Simulation summary

| compound | symmetry | case | functional | remark | result | expt. |
|---|---|---|---|---|---|---|
| Ba2NI | P6_3/mmc | - | r2SCAN+rVV10 | - | ρ 5.64 g/cc; energy above the convex hull of competing phases -30 meV atom⁻¹; cohesive energy per atom 3.99 eV per atom | - |
| CaRhSb | Pnma | - | DFT-r2SCAN | - | ρ 6.76 g/cc; energy above the convex hull of competing phases 14 meV atom⁻¹; cohesive energy per atom 4.25 eV per atom; DOS at EF 0.57 per eV per atom | - |
| HfCuSiP | P4/nmm | - | DFT-r2SCAN | - | ρ 8.39 g/cc; energy above the convex hull of competing phases 35 meV atom⁻¹; cohesive energy per atom 5.29 eV per atom; DOS at EF 0.14 per eV per atom | - |
| CaGaAl | P-6m2 | - | DFT-PBEsol | - | ρ 3.55 g/cc; DOS at EF 0.43 per eV per atom | - |
| L10 TiGa | - | - | DFT-PBEsol | - | net magnetization 0.00 μ_B/atom | - |
| BeAs | I4_1/amd | - | DFT-r2SCAN | - | calculated electronic band gap 0.73 eV | - |
| vanadium pentoxide (V2O5) | Cmm2 | - | DFT-HSE06 | - | calculated minimum direct band gap 3.41 eV | V2O5 (Pmmn): smallest direct gap 2.3 eV (powder, diffuse reflectance) |
| LaMgO(BO3) | Pnma | - | DFT-HSE06 | - | high-frequency relative permittivity 3.32; frequency of the softest optical mode at the Brillouin-zone center 69 1/cm; ω_max(Γ) with LO–TO splitting 1401 1/cm | - |
| MgPd2Sn | Fm-3m | wavelength: 633, thickness: 10 | DFT-PBE | - | CIELAB b* -21; CIELAB chroma C*ab 23; integrated solar absorptance A_sol of an optically flat surface 33 %; daylight transmission through a film of thickness 10 nm 59 %; width of the hyperbolic energy window 0.00 eV | - |
| TcIr3PtBe3 | P4mm | - | DFT-r2SCAN | - | ρ 15.85 g/cc; energy above the convex hull of competing phases 16 meV atom⁻¹; cohesive energy per atom 6.17 eV per atom; DOS at EF 0.34 per eV per atom | - |
| antifluorite potassium oxide | Fm-3m | - | DD-r2SCANH | - | calculated electronic band gap 4.68 eV | - |
| LiUF6 | R-3 | - | r2SCAN+U | the magnetic order is undecided | highest magnetic moment on any atom 0.88 μ_B; magnetization 0.10 T; ferromagnetic stabilization energy relative to the lowest competing magnetic order 0.0 meV per magnetic atom | - |
| C3HSe | P-1 | - | r2SCAN+D4 | - | ρ 2.88 g/cc | - |
| Nb2Pd | Fmmm | - | DFT-PBEsol | - | frequency of the softest optical mode at the Brillouin-zone center 90 1/cm; highest Γ-point phonon frequency without LO–TO splitting 231 1/cm | - |
| antiperovskite Mn3ZnN | Pm-3m | - | r2SCAN, from the Fermi surface | - | directionally averaged Drude plasma energy 1.92 eV | - |
| barium titanium germanate (Ba2TiGe2O8) | P4bm | - | DFT-r2SCAN | - | mean atomic volume 15.8 Å^3/atom | Ba2TiGe2O8 (Cmm2): volume 15.61 Å³/atom (diffraction) |
| NaLaS2 | I41/amd | - | DFT-r2SCAN | - | calculated minimum direct band gap 2.86 eV | - |
| K3HTe | Pm-3m | - | r2SCAN+rVV10 | - | calculated electronic band gap 3.49 eV | - |
| CsRbPdC2 | P-3m1 | - | r2SCAN+rVV10 | - | mean atomic volume 27.4 Å^3/atom | - |
| α-AgSbS2 | C2/c | - | DFT-HSE06 | - | net magnetization 0.00 μ_B/atom | - |
| Be2GaN | P6_3/mmc | - | the learned potential PET-MAD, at its own relaxed structure and not DFT's | - | V0 (MLIP-relaxed structure) 9.60 Å^3/atom; ML-potential energy of formation for structures optimised with the same potential -0.465 eV per atom; ΔE_MLIP vs. competing phases (all phases MLIP-relaxed) 295 meV atom⁻¹ | - |
| NaAuTe | Pmma | - | r2SCAN+rVV10 | - | mean atomic volume 28.1 Å^3/atom | NaAuTe (P63/mmc): volume 25.54 Å³/atom (diffraction) |
| KTiO2 | R-3m | - | DFT-PBEsol | - | net magnetization 0.00 μ_B/atom | - |
| K3NaAu2As2 | C2/m | - | DFT-HSE06 | - | calculated minimum direct band gap 1.34 eV | - |